Computed values

Mg2CdZnTe4 (P3m1)
functional: PBEsol
remark: without LO-TO splitting
top zone-centre optical mode: 275 cm^-1

EuCa (P4/mmm)
functional: SevenNet-0 (machine-learned potential)
remark: not the ground state; without LO-TO splitting
top zone-centre optical mode: 112 cm^-1

Cs2RbI3 (I4/mmm), +3% strain along [001], no Poisson relaxation
functional: MACE-MPA-0+D3(BJ) (machine-learned potential)
remark: without LO-TO splitting
top zone-centre optical mode: 80 cm^-1

Co3Cu4 (R-3m)
functional: MEAM (force field)
remark: without LO-TO splitting
top zone-centre optical mode: 231 cm^-1

Ga2TeSe (P-6m2)
functional: PET-OMAD-S+D3(BJ) (machine-learned potential)
remark: without LO-TO splitting
top zone-centre optical mode: 298 cm^-1

layered lithium cobalt oxide
functional: PBE
remark: without LO-TO splitting
top zone-centre optical mode: 569 cm^-1
lab value: highest zone-centre phonon 595 cm⁻¹ (rhombohedral layered, Raman spectroscopy)

SnGeSeTe (Pmm2), -0.75% isotropic strain within the (001) plane
functional: LDA
remark: without LO-TO splitting
top zone-centre optical mode: 167 cm^-1

V4GeSn3 (Cm)
functional: MACE-MPA-0 (machine-learned potential)
remark: without LO-TO splitting
top zone-centre optical mode: 255 cm^-1

AuYO2 (P3m1)
functional: MACE-MPA-0 (machine-learned potential)
remark: doubtful; without LO-TO splitting
top zone-centre optical mode: 417 cm^-1

Sn2CSi2 (R3m)
functional: SevenNet-0 (machine-learned potential)
remark: without LO-TO splitting
top zone-centre optical mode: 755 cm^-1

In7AlN8 (Cm)
functional: MACE-MPA-0+D3(BJ) (machine-learned potential)
remark: without LO-TO splitting
top zone-centre optical mode: 614 cm^-1

MgZnO2 (P3m1), +1% isotropic strain within the (11-20) plane
functional: PBEsol
remark: without LO-TO splitting
top zone-centre optical mode: 530 cm^-1

orthorhombic SiSe2 (Ibam)
functional: rev-vdW-DF2
remark: without LO-TO splitting
top zone-centre optical mode: 482 cm^-1
lab value: highest zone-centre phonon 515 cm⁻¹ (bulk chain structure of edge-sharing tetrahedra, Raman)

germanium diselenide (GeSe2) (I-42d)
functional: MACE-MPA-0 (machine-learned potential)
remark: without LO-TO splitting
top zone-centre optical mode: 251 cm^-1

SrCaZr2O6 (I-42m)
functional: MACE-MPA-0 (machine-learned potential)
remark: without LO-TO splitting
top zone-centre optical mode: 772 cm^-1

MgHfFe2Pt2 (Imm2)
functional: MACE-MPA-0 (machine-learned potential)
remark: without LO-TO splitting
top zone-centre optical mode: 298 cm^-1